formula	space group	method	remark	ω_max(Γ) [cm-1]	observed
rutile-type RuO2	-	DFT-PBEsol	without LO-TO splitting	715	highest zone-centre phonon 716 cm⁻¹ (rutile, single crystal, B2g, highest of Raman-active modes only, Raman scattering)
rock-salt EuS	Fm-3m	B3LYP	without LO-TO splitting	158	zone-centre TO phonon 178.4 cm⁻¹ (cubic, IR measurement)
rock-salt SrSe	Fm-3m, #225	DFT (r2SCAN)	without LO-TO splitting	135	zone-centre TO phonon 141 cm⁻¹
bismuthinite (Bi2S3)	Pnma	vdW-DF-cx	without LO-TO splitting	289	-
V2GeC	P6_3/mmc, #194	SCAN	without LO-TO splitting	675	-
portlandite (Ca(OH)2)	-	r²SCANh	without LO-TO splitting	3855	highest zone-centre phonon 3637 cm⁻¹ (portlandite, powder, FTIR)
Ti2InC MAX phase	-	DFT-PBE	without LO-TO splitting	624	-
NaCl-type AgF	-	vdW-DF3-opt2	without LO-TO splitting	186	zone-centre TO phonon 5.1 THz (NaCl structure)